Computed values

PET-OMat-S (machine-learned potential) run on orthorhombic V4Pd in #69 (remark: without LO-TO splitting) finished: highest optical phonon frequency at Γ = 261 cm-1
TASK run on cubic InMgF3 in #221 finished: direction-averaged hole mass m_h (harmonic mean) = 1.581 mₑ
PET-MAD-S 1.6 (machine-learned potential) run on sulvanite Cu3NbTe4 in P-43m finished: volume per atom = 26.5 Å^3/atom
HSE06+D3(BJ) run on triclinic H2InF5 in #1 finished: calculated band-gap energy = 6.96 eV
PBEsol run on orthorhombic In3GaSbAs3 in #38, biaxially strained by +3.6% in the (100) plane (remark: without LO-TO splitting) finished: highest optical phonon frequency at Γ = 206 cm-1
HSE06 run on Ga3AlAs3Sb in R3m finished: calculated band-gap energy = 0.63 eV
r2SCAN run on Ba2LaZrO6 in C2/m, at 8 GPa finished: a = 10.45 angstrom, b = 6.009 angstrom, unit-cell edge length c = 6.157 angstrom, D_calc = 6.320 g/cm³, avg. NN distance r_NN = 2.201 angstrom, d_min(Zr–first shell) = 2.069 angstrom
PET-OMAD-S (machine-learned potential) run on hexagonal BaMgAg in #187 (remark: without LO-TO splitting) finished: highest optical phonon frequency at Γ = 204 cm-1
r²SCAN+D3(BJ) run on triclinic H2InCl5 in #1 finished: D_calc = 2.545 g/cm³, avg. NN distance r_NN = 1.769 angstrom, a = 5.180 angstrom, b = 6.489 angstrom, unit-cell edge length c = 6.686 angstrom, mean distance between the indium site and the 4 closest atoms = 2.401 angstrom
PBEsol run on tetragonal Al2SbAs in #115, superlattice with a 1 + 1 repeat finished: K_0 = 62 GPa
r2SCAN run on CdGaSbSe in R3m finished: D_calc = 5.509 g/cm³, avg. NN distance r_NN = 2.566 angstrom, a = 4.328 angstrom, unit-cell edge length c = 21.34 angstrom, mean distance between the antimony site and the 4 closest atoms = 2.680 angstrom
PET-OMat-S (machine-learned potential) run on trigonal La2Rh in #164 finished: K_0 = 21 GPa
HISS run on rhombohedral CuBiS2 in #166 finished: calculated band-gap energy = 1.82 eV [experimental value: CuBiS2 (Pnma): band gap 1.65 eV]
AM05 run on triclinic NaICl in #1 finished: calculated minimum vertical band gap = 1.677 eV
PBEsol run on γ-TaNO, biaxially strained by -2.4% in the (100) plane finished: calculated minimum vertical band gap = 2.348 eV [experimental value: unstrained TaNO (C2/m): smallest direct gap 2.59 eV (powder, optical)]
r2SCAN run on rhombohedral InScO3 in #161 (remark: without LO-TO splitting) finished: highest optical phonon frequency at Γ = 636 cm-1
r2SCAN run on Sc2Te3 in C2/c finished: average bond length from Te to its 4 closest atoms = 2.922 angstrom
WC run on Ti2IrSi2 in P4/mbm finished: near-Fermi-level density of states (DOS, window half-width ≈ 0.2 eV) = 0.528 states/eV per atom
HSE12 run on Cu7Sn in Fm-3m (remark: without LO-TO splitting) finished: highest optical phonon frequency at Γ = 240 cm-1
MVS run on 3R-indium(II) selenide finished: calculated minimum vertical band gap = 1.705 eV [experimental value: smallest direct gap 1.35 eV (rhombohedral)]
r²SCAN+D3(BJ) run on monoclinic TeSe2 in #12 finished: volume per atom = 31.8 Å^3/atom
HSE06 run on tetragonal Ga2AlBAs4 in #111 finished: volume per atom = 20.3 Å^3/atom
RS-DDH run on orthorhombic RbCaAuS2 in #67 finished: calculated band-gap energy = 4.05 eV
SevenNet-l3i5 (machine-learned potential) run on Fe2Ni3Pd in P4/mmm finished: single-crystal elastic constant C44 = 93.73 GPa, ν (Hill average) = 0.347, longitudinal sound speed in the polycrystalline material = 5.634 km s⁻¹, aggregate shear-wave velocity V_S = 2.724 km s⁻¹, Debye temperature from elastic constants = 398.6 K
HSE06 run on Pb3Bi2S6 in R-3m finished: calculated minimum vertical band gap = 1.150 eV
PET-OMAD-S (machine-learned potential) run on orthorhombic GaAl3AsSb3 in #38, 2 GPa finished: lowest optical-branch frequency at the BZ center (negative for an imaginary mode) = 41.34 cm-1
GW (G₀W₀@HSE06) run on monoclinic GaAlS2Se in #8 finished: calculated band-gap energy = 3.67 eV
PET-OMAD-S+D3(BJ) (machine-learned potential) run on hexagonal Zr2N2Se in #194, biaxially strained by -1% in the (0001) plane finished: lowest optical-branch frequency at the BZ center (negative for an imaginary mode) = 81.63 cm-1
PBEsol run on tetragonal BaSrLa4Ca2O10 in #97 finished: volume per atom = 16.1 Å^3/atom
MACE-MPA-0 (machine-learned potential) run on orthorhombic MnPd2PtO6 in #65, under biaxial strain of +1.5% in the (001) plane, other dimensions fixed finished: lowest optical-branch frequency at the BZ center (negative for an imaginary mode) = 109.1 cm-1
CAM-B3LYP run on orthorhombic HfPb2GeO8 in #47, keeping the HfSn2GeO8 lattice finished: calculated band-gap energy = 5.22 eV
PBEsol run on ScIn2AlN4 in R-3m finished: effective mass of electrons = 0.48 mₑ